- ScMg2 (P63/mmc, #194), Al-on-Mg substitution, 6.25% Al doping: GGA-PBEsol density of states within about 0.4 eV of the Fermi level 1.034 states/eV per atom
- beta-HgS (F-43m), Br substituting for S, 1 in 16: DFT-LDA substitution energy -0.3 eV
- VTaO5 (P21/m, #11): PET-OMAD-S (machine-learned potential) volume 13 Å³ per atom [experiment: VTaO5 (Pnma): volume 16.19 Å³/atom (diffraction)]
- pyrite-type MgTe2, I-on-Te substitution, substitution level 1/16: GGA-PBE substitution energy 0.1 eV
- L1₀-ordered AgAu, (101) facet, 7.2-Å-thick slab: GGA-PBEsol work function 4.9 eV
- Sb2SSeTe (R3m, #160): r2SCAN+D3(BJ) hole mass (harmonic mean over directions) 0.598 m_e
- ordered Mg0.5Cd0.5S (P3m1, #156), (11-20) facet, 4.1-Å-thick slab: GGA-PBEsol electron affinity 3.5 eV
- ZnCdMgO3 (P3m1, #156), Mn-on-Zn substitution, substitution level 1/4: GGA-PBE lattice constant a 3.147 Å, lattice constant c 7.839 Å, mean distance from the doped site to its 6 nearest neighbours 2.202 Å, change in volume per atom 0.786 %
- chalcopyrite GaAgS2, (110) facet, 10.0-Å-thick slab: PBE0@PBE calculated band gap 3.6 eV [experiment: bulk GaAgS2 (I-42d): band gap 2.58 eV]
- ordered Mg0.5Zn0.5O (Pm, #6): GGA-PBE calculated widest gap near the Fermi level 2.157 eV, calculated gap between filled and empty levels 2.157 eV [experiment: Mg0.5Zn0.5O (alloy, P63mc): band gap 4.5 eV (film)]
- MnPSe3, isolated sheet: GGA-PBE work function 4.6 eV
- CrSi2-type TaGe2: rev-vdW-DF2 density of states within about 0.2 eV of the Fermi level 0.381 states/eV per atom
- Ta2PdSe5 (Cmcm, #63): r2SCAN+D3(BJ) formation energy -0.8 eV per atom
- PbBrI (P3m1, #156): rev-vdW-DF2 formation energy -1.0 eV per atom
- CaNiZnP2 (I-4m2), (100) surface, 5.8 Å film: GGA-PBEsol surface energy 1.0 J/m²
- ordered Mg0.25Zn0.75O (R3m, #160), (11-20) facet, 8.1-Å-thick slab: GGA-PBEsol ionization potential 5.8 eV
- LiMg2Ga (Fm-3m): DFT-LDA lattice constant a 6.530 Å [experiment: a = 6.569 Å (diffraction)]
- ordered Sb2Se1.5TeS0.5 (Cm, #8): PET-MAD-S 1.6+D3(BJ) (machine-learned potential) bulk modulus 30 GPa
- CoMnSi (Pnma, #62), (010) facet, 7.1-Å-thick slab: DFT-LDA net magnetic moment 1.2 μB per atom
- Cu9Au2Pt (P-3m1, #164), (0001) facet, 12.8-Å-thick slab: EAM (force field) surface energy 1.3 J/m²
- GaIn5As6 (Cm, #8), (010) facet, 19.5-Å-thick slab: GGA-PBE mean distance to the nearest neighbour 2.598 Å, distance between the film's outermost nuclei 17.97 Å, shortest distance between two atoms 2.499 Å
- ordered CdSe0.75Te0.25 (Cm, #8): PET-OMat-S (machine-learned potential) volume 31 Å³ per atom
- GaAs, (10-10) thin film, ~10 Å thick: r²SCAN ionization potential 5.1 eV
- orthorhombic SnCd2O4, Cu-on-Cd substitution, substitution level 1/8: GGA-PBE lattice constant a 5.644 Å, lattice constant b 10.12 Å, lattice constant c 3.208 Å, mean distance from the doped site to its 6 nearest neighbours 2.266 Å, change in volume per atom -1.007 %